Calculated properties

Experiment gives HfO2 (Fm-3m) at ambient pressure a volume of 11.15 Å³/atom (diffraction). cubic HfO₂ [Fm3̄m] (pressure: 9 GPa) was studied in SevenNet-l3i5 (machine-learned potential), where its volume equals 10.5 Å³/atom.

When unstrained Sb2Se3 (Pnma) is measured, the volume is 27.09 Å³/atom (diffraction). Within MACE-MPA-0+D3(BJ) (machine-learned potential), Sb₂Se₃ [Pnma] (uniaxially strained by +3% along [010]) is found to have a volume of 27.6 Å³/atom.

Cd2SeTe [P-4m2] was studied in GGA-PBEsol, where its volume equals 31.1 Å³/atom.

MgTiSe₃ [Cm] was studied in MACE-MPA-0 (machine-learned potential), where its volume equals 23.0 Å³/atom.

Within PBE+D3(BJ), InGa₃Se₂S₂ [P3m1] is found to have a volume of 24.2 Å³/atom.

ordered W₀.₇₅Mo₀.₂₅O₃ [P4mm] was studied in GGA-PBEsol, where its volume equals 13.9 Å³/atom.

ordered In₀.₅Ga₀.₅N [P4̄m2] (uniaxially strained by +1.5% along [001]) was studied in DFT-LDA, where its volume equals 13.2 Å³/atom.

Within GGA-PBEsol, FeTaO₄ [C2/m] is found to have a volume of 12.9 Å³/atom.

LuPtSn₂ [P4/mmm] was studied in GGA-PBE, where its volume equals 22.0 Å³/atom.

Within r²SCAN, TiSiO4 [I-4] is found to have a volume of 20.7 Å³/atom.

Within PBE+U, Gd₃Ir₄As₄ [I4̄3m] is found to have a volume of 20.7 Å³/atom.

Fe₇CoNi₆ [P4/mmm] (uniaxially strained by +1.2% along [001]) was studied in MEAM (force field), where its volume equals 11.5 Å³/atom.

Experimentally, unstrained NiSi (Pnma) has a volume of 12.15 Å³/atom (diffraction). Within PET-MAD-S 1.6 (machine-learned potential), NiSi [Pmmn] (+2.4% biaxial strain in the (100) plane) is found to have a volume of 11.4 Å³/atom.

TiCoNiSi₆ [P3m1] (uniaxially strained by -2% along [11̄00]) was studied in GGA-PBEsol, where its volume equals 13.8 Å³/atom.

SrCaHfZrO₆ [F4̄3m] was studied in r²SCAN, where its volume equals 13.9 Å³/atom.

In the lab, unstrained SiO2 (Cc) shows a volume of 14.74 Å³/atom (diffraction). Within PET-OMAD-S (machine-learned potential), SiO₂ [Cc] (uniaxially strained by -3% along [100]) is found to have a volume of 15.3 Å³/atom.